DFT results

Crystal, Symmetry, System, observed, Functional, Remark, Result
manganous chloride, "P-3m1, No. 164", -, "MnCl2 (R-3m): cohesive energy = 240.4 kcal/mol; MnCl2 (scacchite, R-3m): density = 2.98 g/cm³ (specific gravity)", r²SCAN, -, ρ 2.92 g/cc; E_hull (compound itself excluded from the hull) -418 meV/atom; atomisation energy per atom 3.56 eV/atom
alpha-Sr₂VO₄, "I4/mmm, No. 139", "double counting: following, kelvin: 600", -, r²SCAN+DMFT at 600 K, -, "proportion of states on the magnetic ions at the poorer edge of the DMFT band gap, defined as 0 if the gap is absent or set by a broad band 0.00 %"
NiSc₄O₈, "Cmmm, No. 65", "(131) facet, spin-restricted", -, r²SCAN+U+rVV10, perhaps lowered by a distortion, specific surface energy 1.00 J/m2
BaAg7Au8F32, I422, -, -, PBE0, -, computed energy gap 0.00 eV
Rb2Hg3Br8, Cm, -, -, HSE06, -, computed Eg (direct) 3.18 eV; computed Eg (with SOC) 3.07 eV
HfTi3, P63/mmc, (0001) surface, -, the study of adsorption in BEEF-vdW (on RPBE's structures), -, standard deviation of the hydrogen adsorption energy over the BEEF-vdW ensemble 0.06 eV
Li₃CuO₃, "P4₂/mnm, No. 136", -, -, r²SCAN, -, net spin moment 0.00 μB per atom
Nd₂Te₅, "Cmcm, No. 63", -, volume = 30.62 Å³/atom (diffraction), r²SCAN+rVV10, -, V/N 31.1 Å³ per atom
MgCu2Ga3, P4mm, -, -, r²SCAN, -, formation energy per atom -0.08 eV/atom
MgCr₂Se₄, "Fd-3m, No. 227", -, -, r²SCAN+rVV10, -, net spin moment 0.86 μB per atom
Cd4TeSeS2, I-42m, (110) surface, -, r²SCAN+rVV10, -, E_vac − E_CBM (semilocal DFT) 4.82 eV; semilocal ionization energy 5.91 eV
ZrIn₃, "I4/mmm, No. 139", (114) facet, -, r²SCAN, -, adsorption energy of intact NH₃ (r²SCAN) -1.19 eV